vdW-DF3-opt2 predicts that Rb2NaAuO [P4/mmm] has a calculated band gap E_g of 0.56 eV.

r2SCAN meta-GGA gives BeZn3S2Se2 [Cmm2] a lattice parameter along the a axis of 7.615 Å, a unit-cell edge length b of 7.659 Å, a lattice parameter c of 5.398 Å, a D_calc of 4.506 g/cm^3, an average nearest-neighbor distance ⟨d_NN⟩ of 2.254 Å and a distance from beryllium to the closest atom in its first coordination shell of 2.157 Å.

DFT (PBEsol) predicts that In4Al2NP5 [Pm] has a formation energy per atom of -0.23 eV/atom.

DFT-LDA predicts that SnPbSi2O8 [C2/m] has an average electron effective mass of 0.26 m_e.

PET-OMat-S (machine-learned potential) predicts that Al4N3P [Pm] has a Debye temperature from elastic wave velocities of 766.8 K.

DFT (PBEsol) predicts that A15 V3Al (+1.5% uniaxial strain along [110], other dimensions held) has a magnetic moment of 0.00 μB per atom.

r²SCAN+rVV10 predicts that Mo4Pt3Ir [Cmm2] (remark: doubtful: it includes the strain energy of another functional's geometry) has a formation energy per atom of -0.37 eV/atom.

DFT (PBEsol) gives Ca2NI [P63/mmc] (+2% biaxial strain in the (10-10) plane) a lowest optical-branch frequency at the BZ center (negative for an imaginary mode) of 47.47 cm^-1, a mean high-frequency relative permittivity of 5.774 and a directionally averaged long-wavelength refractive index of 2.403.

evGW0@PBEsol predicts that chalcopyrite CuGaS2 [I-42d] (-0.75% biaxial strain in the (001) plane) has a calculated direct gap E_g,dir of 1.916 eV. Measurements on unstrained CuGaS2 (I-42d) find a band gap of 2.5 eV (10 K, free-exciton photoluminescence).

AM05 predicts that IrRhZnSn [F-43m] has a density of states N(E) averaged over approximately E_F ± 0.2 eV of 0.542 states/eV per atom and a mean Fermi speed of 3.976 10⁵ m/s.

PBEsol+SOC gives Ce2Fe3CoP4 [C222] (remark: doubtful) a density of states N(E) averaged over approximately E_F ± 0.4 eV of 1.643 states/eV per atom.

HSE06 hybrid DFT gives Sr2PdZnN [P4/mmm] a density of states N(E) averaged over approximately E_F ± 0.2 eV of 0.336 states/eV per atom, a Hill-averaged shear modulus G_H of 31.76 GPa, a VRH Young's modulus of 79.74 GPa, a single-crystal elastic constant C11 of 96.86 GPa, a single-crystal elastic constant C12 of 27.65 GPa and a single-crystal elastic constant C13 of 31.74 GPa.

LDA (VWN) predicts that Ta3Zr3CN2 [P3m1] has a density of states N(E) averaged over approximately E_F ± 0.2 eV of 0.617 states/eV per atom.

MACE-MPA-0 (machine-learned potential) gives Hf5Hg [P4/mmm] a lowest optical-branch frequency at the BZ center (negative for an imaginary mode) of 47.29 cm^-1.

r2SCAN meta-GGA gives MgSc2CSn [P4/mmm] (remark: doubtful) an intrinsic resistivity at 300 K of 23.3 micro-ohm cm.

SevenNet-l3i5 (machine-learned potential) predicts that Mg3Ir2Ag [P4/mmm] (remark: without LO-TO splitting) has a highest Γ-point phonon frequency of 353 cm^-1.

OFR2 gives alpha-TiPd (+2.25% shear strain between [001] and [100]) a density of states N(E) averaged over approximately E_F ± 0.2 eV of 1.096 states/eV per atom, a mean Fermi speed of 3.108 10⁵ m/s, a strain energy per atom of 0.786 meV/atom and a shear stress τ of 0.819 GPa.

BEEF-vdW gives MgTi2O5 [Pmmn] a cell volume per atom of 12.6 A^3/atom. Experiment gives MgTi2O5 (Cmcm) a volume of 11.37 Å³/atom (diffraction).

r2SCAN meta-GGA gives MoCu [Amm2] (on the lattice of MoAg) a calculated band gap E_g of 0.00 eV.

DFT-LDA gives CdI2-type SiS2 [P-3m1] (+1.5% biaxial strain in the (0001) plane) (remark: without LO-TO splitting) a highest Γ-point phonon frequency of 556 cm^-1. In experiments on unstrained SiS2 (bulk chain structure of edge-sharing tetrahedra, Ibam), the highest zone-centre phonon is 630 cm⁻¹ (Raman).

HSE06 hybrid DFT gives Nb3V3C2N4 [P3m1] a cell volume per atom of 9.7 A^3/atom.

optB88-vdW predicts that ordered SrMnSn0.5Ge0.5 [Imma] (remark: not the ground state) has a density of states N(E) averaged over approximately E_F ± 0.4 eV of 0.875 states/eV per atom, a near-E_F spin polarization of -18.59 % and a largest on-site spin moment of 3.302 μB.

PBEsol+D3(BJ) predicts that MgZn2Sb2 [P-3m1] has a calculated band gap E_g of 0.00 eV.

PET-OMAD-S+D3(BJ) (machine-learned potential) gives In2Ga4NP4As [P1] a lowest optical-branch frequency at the BZ center (negative for an imaginary mode) of 57.46 cm^-1.